Computed values

With PBE+U, we obtain for strontium cadmium chromium oxide (Sr2CdCr2O7) (No. 15) a heat of formation of -2.32 eV atom⁻¹.
With GGA-PBE, we obtain for As1 B1 Ga1 Sb1 (No. 160) an average volume per atom of 21.1 A^3/atom.
Calculations on antifluorite Li2O (+3.6% (001) biaxial strain, out-of-plane dimension fixed) with GGA-PBE yield a lowest q = 0 optical phonon frequency ν_opt (minus sign if imaginary) of 373.9 cm-1, an average high-frequency dielectric constant of 2.950, a n∞ (orientational average) of 1.718 and a ne − no of 0.006. Experiment gives unstrained Li2O (Fm-3m) an electronic permittivity of 2.68 (infrared reflectivity). Experiment gives unstrained Li2O (cubic, Fm-3m) a refractive index of 1.644 (at 589 nm, 298 K).
Calculations on ordered In0.5Al0.5N (No. 156) (-2% (11-20) biaxial strain) with HSE06@PBE yield a calculated band gap of 2.15 eV. In experiments on In0.5Al0.5N (alloy, wurtzite, P63mc), the optical gap is 2.56 eV (film, sputtered on sapphire, degenerate n-type 10^20-10^21 cm-3, Burstein-Moss shifted).
Calculations on O-form P2O5 with r²SCAN yield a heat of formation of -2.16 eV atom⁻¹. When it is measured, the formation enthalpy is -3096 kJ/mol for P4O10 (orthorhombic, 298 K).
Calculations on a nanosheet of vanadium telluride (VTe2) with GGA-PBE yield an in-plane ⟨Y2D⟩ of 54.62 N/m and a maximum atom-resolved spin moment of 1.039 μB.
Calculations on Hg5 S2 Se2 Te1 (No. 160) with Stillinger-Weber (force field) yield a C44 of 17.35 GPa.
Calculations on rubidium vanadium chloride (RbVCl3) (No. 194) (+1.5% (0001) biaxial strain) with GGA-PBE yield a total magnetic moment per atom of 0.60 Bohr magnetons per atom.
Calculations on La2TiBiO6 (R3) (at 2 GPa) with r²SCAN yield a total magnetic moment per atom of 0.10 Bohr magnetons per atom.
Calculations on copper zinc oxide (CuZnO2) (No. 156) with rVV10 (remark: doubtful: it includes the strain energy of another functional's geometry) yield a heat of formation of -1.09 eV atom⁻¹.
With GGA-PBEsol, we obtain for a nanosheet of S4 Se2 Sn3 (under an in-plane biaxial strain of +1.5%) a mean nearest-neighbour (NN) spacing of 2.614 Å, a z_max − z_min of the atomic positions of 3.067 Å, a distance from selenium to the closest atom in its first coordination shell of 2.694 Å and a first-shell Se bond distance (max.) of 2.711 Å.
With RPBE+D3, we obtain for hexagonal CdS an average volume per atom of 25.6 A^3/atom. When it is measured, the volume is 25.12 Å³/atom (diffraction).
With optB86b-vdW, we obtain for a nanosheet of chromium bromide (CrBr3) (under an in-plane biaxial strain of +1.5%) a total magnetic moment per atom of 0.75 Bohr magnetons per atom.
With GGA-PBEsol, we obtain for intermetallic SrAg2ZrSn2 (No. 160) (+1.6% (0001) biaxial strain, out-of-plane dimension fixed) a mean nearest-neighbour (NN) spacing of 2.810 Å, a distance from strontium to the closest atom in its first coordination shell of 3.016 Å and a first-shell Sr bond distance (max.) of 3.509 Å.
With SevenNet-l3i5 (machine-learned potential), we obtain for ordered Hf1.5Zr0.5N (No. 71) a heat of formation of -1.27 eV atom⁻¹.
With MACE-MPA-0+D3(BJ) (machine-learned potential), we obtain for niobium nitride (NbN) (No. 109) an average volume per atom of 10.8 A^3/atom. Experimentally, NbN (Fm-3m) has a volume of 10.50 Å³/atom (diffraction).